Calculated properties

* Sn2Cu5S7 in C2, +2.4% biaxial strain in the (100) plane, other dimensions held: DFT-r2SCAN density of states within about 0.4 eV of the Fermi energy 0.418 states/eV per atom, strain energy per atom 10.76 meV per atom, average of the two in-plane principal stresses (tension taken as positive) 3.699 GPa
* CrPtPdNi in P2/m: DFT-PBEsol density of states within about 0.4 eV of the Fermi energy 1.241 states/eV per atom, maximum local spin moment 2.814 μB
* TiMo<sub>3</sub>Se<sub>5</sub>Te<sub>3</sub> in Cm, +2.25% biaxial strain in the (100) plane, other dimensions held: DFT (LDA) density of states within about 0.4 eV of the Fermi energy 0.423 states/eV per atom
* In<sub>4</sub>Ga<sub>3</sub>N<sub>6</sub>Sb in R3m: DFT-HSE06 density of states within about 0.4 eV of the Fermi energy 0.071 states/eV per atom
* Pt<sub>3</sub>NiTe<sub>8</sub> in R-3m: DFT (LDA) density of states within about 0.4 eV of the Fermi energy 0.430 states/eV per atom
* Hf<sub>3</sub>NbO<sub>8</sub> in Cmmm, +2% uniaxial strain along [001], other dimensions held: r²SCAN+D3(BJ)-ATM (remark: doubtful: a missing or small moment may come from starting with too little spin, or none) density of states within about 0.4 eV of the Fermi energy 0.407 states/eV per atom
* Ta<sub>2</sub>WNbSe<sub>8</sub> in P-6m2: rev-vdW-DF2 density of states within about 0.4 eV of the Fermi energy 0.555 states/eV per atom
* HfTaW<sub>6</sub>S<sub>12</sub>Se<sub>4</sub> in Imm2: GFN1-xTB (tight binding) density of states within about 0.4 eV of the Fermi energy 0.297 states/eV per atom
* Ca2LuCo7P3 in I-4m2: DFT-PBEsol density of states within about 0.4 eV of the Fermi energy 1.169 states/eV per atom, DOS spin polarization near E<sub>F</sub> -22.57 %, maximum local spin moment 1.044 μB
* VSi2C3 in Cmc21, Cmc21 order with 56% unlike pairs: MN15-L density of states within about 0.4 eV of the Fermi energy 0.307 states/eV per atom, DOS spin polarization near E<sub>F</sub> 99.99 %, maximum local spin moment 1.084 μB
* W<sub>7</sub>Co<sub>6</sub> in R-3m: HSEsol density of states within about 0.4 eV of the Fermi energy 0.520 states/eV per atom
* UAu<sub>2</sub>Sn in R-3m, +0.75% uniaxial strain along [1-100]: DFT-PBEsol density of states within about 0.4 eV of the Fermi energy 1.723 states/eV per atom, maximum local spin moment 2.031 μB, strain energy per atom 0.232 meV per atom, uniaxial stress σ (positive in tension) 0.401 GPa
* ScZr5Co6 in Immm, no spin: mBEEF density of states within about 0.4 eV of the Fermi energy 1.066 states/eV per atom
* TiNi3Ge2 in P63/mmc, -1.6% uniaxial strain along [0001]: DFT-r2SCAN density of states within about 0.4 eV of the Fermi energy 0.666 states/eV per atom, strain energy per atom 2.230 meV per atom, uniaxial stress σ (positive in tension) -3.634 GPa
* MnCuPt<sub>6</sub> in I4/mmm: DFT-r2SCAN density of states within about 0.4 eV of the Fermi energy 0.812 states/eV per atom, maximum local spin moment 4.025 μB
* Ga<sub>2</sub>Al<sub>6</sub>N<sub>4</sub>Sb<sub>3</sub>As in Cm, +4.5% uniaxial strain along [010], other dimensions held: DFT-r2SCAN density of states within about 0.4 eV of the Fermi energy 0.152 states/eV per atom, uniaxial stress σ (positive in tension) 4.536 GPa
* Ta<sub>4</sub>FeP in P4/mcc, +2.4% biaxial strain in the (001) plane: DFT-PBEsol density of states within about 0.4 eV of the Fermi energy 0.900 states/eV per atom, strain energy per atom 22.13 meV per atom, average of the two in-plane principal stresses (tension taken as positive) 9.199 GPa
* Nb<sub>2</sub>ZrTaW<sub>4</sub>Si<sub>4</sub> in Amm2: DFT-PBEsol density of states within about 0.4 eV of the Fermi energy 0.699 states/eV per atom, G<sub>Hill</sub> 114.4 GPa, polycrystalline Young's modulus (Hill) 295.3 GPa, VRH Poisson's ratio 0.290, polycrystalline longitudinal sound velocity 5.729 km/s, polycrystalline transverse sound velocity 3.114 km/s
* FePtCu in Imm2, spins up-up-down: AM05 density of states within about 0.4 eV of the Fermi energy 0.895 states/eV per atom, DOS spin polarization near E<sub>F</sub> -6.46 %, maximum local spin moment 2.842 μB, energy difference E − E(ferromagnetic start) 150.2 meV per Fe atom
* Cu<sub>2</sub>CdSnS<sub>3</sub>Se in Cc: DFT-PBEsol density of states within about 0.4 eV of the Fermi energy 0.325 states/eV per atom
* C12H16Cl2AuN4O2 in P-1, +1.6% biaxial strain in the (001) plane: rVV10 (remark: doubtful: the average over energy may be far from the value at the Fermi level itself, and can even change the other way) density of states within about 0.4 eV of the Fermi energy 0.074 states/eV per atom
* Sr<sub>3</sub>V<sub>2</sub>Se<sub>7</sub> in I4/mmm, at 3 GPa: BEEF-vdW density of states within about 0.4 eV of the Fermi energy 0.597 states/eV per atom, DOS spin polarization near E<sub>F</sub> 68.70 %, maximum local spin moment 1.204 μB
* TaHfC2 in C2/m: DFT-r2SCAN density of states within about 0.4 eV of the Fermi energy 0.254 states/eV per atom
* Zr<sub>3</sub>TaNb<sub>8</sub> in R3m, on the lattice of Zr3TaCr8: DFT-r2SCAN density of states within about 0.4 eV of the Fermi energy 0.883 states/eV per atom
* Cu<sub>4</sub>Ag<sub>2</sub>PdIn<sub>3</sub>Sn<sub>2</sub> in Pm, +3% uniaxial strain along [001], other dimensions held: HSE12s density of states within about 0.4 eV of the Fermi energy 0.297 states/eV per atom
* CoNi<sub>7</sub>Si<sub>2</sub>Ge<sub>2</sub> in Pm, -1% biaxial strain in the (010) plane: DFT-PBEsol density of states within about 0.4 eV of the Fermi energy 0.476 states/eV per atom, strain energy per atom 1.936 meV per atom, average of the two in-plane principal stresses (tension taken as positive) -2.867 GPa
* V<sub>2</sub>WN<sub>3</sub> in P3, +2% biaxial strain in the (0001) plane, other dimensions held: DFT (LDA) density of states within about 0.4 eV of the Fermi energy 0.669 states/eV per atom
* FeSn<sub>2</sub> in Fddd, spins ferromagnetic: OFR2 density of states within about 0.4 eV of the Fermi energy 0.577 states/eV per atom, DOS spin polarization near E<sub>F</sub> -15.29 %, maximum local spin moment 2.028 μB [experiment: FeSn2 (tetragonal, I4/mcm): ordered moment 1.6 μB (for Fe, neutron diffraction)]
* LaY<sub>2</sub>ScP<sub>4</sub> in P2/m: DFT-PBEsol density of states within about 0.4 eV of the Fermi energy 0.153 states/eV per atom
* hexagonal Mn5Ge3 in P63/mcm: TM density of states within about 0.4 eV of the Fermi energy 0.611 states/eV per atom, DOS spin polarization near E<sub>F</sub> -15.80 %, maximum local spin moment 3.090 μB [experiment: ordered moment 3.32 μB (for Mn, roughly, the larger of two Mn sites, at 5 K, by neutron diffraction, on a powder)]
* HfTiAsSb in P6<sub>3</sub>mc: rev-vdW-DF2 density of states within about 0.4 eV of the Fermi energy 0.700 states/eV per atom
* Zr2PtSiGe in I4/m, on the lattice of Ti2PtSiGe: DFT-PBEsol density of states within about 0.4 eV of the Fermi energy 0.430 states/eV per atom